In experiments on AgGaSe2 (I-42d), the band gap is 1.83 eV (chalcopyrite, 300 K). chalcopyrite silver gallium selenide was studied in hybrid DFT (HSE06), where its calculated smallest direct gap equals 1.231 eV.
Experimentally, unstrained WSe2 (P63/mmc) has a smallest direct gap of 1.62 eV (300 K, piezoreflectance). 2H-WSe2 [P63/mmc] (-3% biaxial strain in the (0001) plane) was studied in HSE03, where its calculated smallest direct gap equals 2.025 eV.